DFT results

ZnS (space group No. 156), +2.4% uniaxial deformation along [1-100] by GGA-PBEsol → energy difference ΔE with respect to the unstrained lattice 3.125 meV atom⁻¹, σ (uniaxial, tension positive) 2.271 GPa
MgCd2SSe2 (space group No. 44) by AM05 → electron band mass 0.14 m₀
Mn3CuAs2 (space group No. 99) by LDA → total magnetic moment per atom 1.17 μB per atom
InGaAl2N4 (space group No. 115) by GGA-PBE → hole eff. mass (directional harmonic avg.) 0.442 m₀
Ti2V2Si3Pd (space group Pm) by GGA-PBE → mean atomic volume 14.8 A^3/atom
RbNbS3 (space group Amm2) by SevenNet-l3i5 (machine-learned potential) → lowest zone-centre optic mode frequency (negative when imaginary) 60.11 cm^-1
MgSr2TeO6 (space group No. 225), with the lattice vectors of MgBa2TeO6 by GGA-PBE (remark: doubtful) → hole eff. mass (directional harmonic avg.) 1.201 m₀
MnCoAs (space group No. 25) by GGA-PBEsol → formation energy from the elements -0.19 eV per atom
Mn2CrCo (space group Pmm2) by PET-OMat-S (machine-learned potential) (remark: without LO-TO splitting) → highest optical phonon frequency at Γ 309 cm^-1
In2GaAlSe6 (space group No. 187) by LDA → mean atomic volume 23.7 A^3/atom
KRe2S6 (space group No. 227), at 8 GPa by GGA-PBEsol → DOS near E_F (about ±0.4 eV) 0.787 states/eV per atom
ZrTe (space group No. 187), (0001) biaxial strain, ε = -0.75% by LDA → mean atomic volume 22.8 A^3/atom [expt.: unstrained ZrTe (P-6m2): volume = 23.68 Å³/atom (diffraction)]